Within r²SCAN0, cubic Laves phase lanthanum dialuminide is found to have a volume of 22.4 Å³ per atom.
NaIn(TeO3)2 (space group No. 61) was studied in revPBE+D3, where its volume equals 15.1 Å³ per atom. Experiment gives it a volume of 14.96 Å³/atom (298 K, diffraction).
Na2In2GeS6 (space group No. 9) was studied in rVV10, where its volume equals 25.6 Å³ per atom. In the lab, Na2In2GeS6 (Cc) shows a volume of 25.07 Å³/atom (293 K, diffraction).
RbAg2SbS4 (space group No. 154) was studied in HSE06+D3, where its volume equals 25.6 Å³ per atom. As measured, it has a volume of 26.49 Å³/atom (diffraction).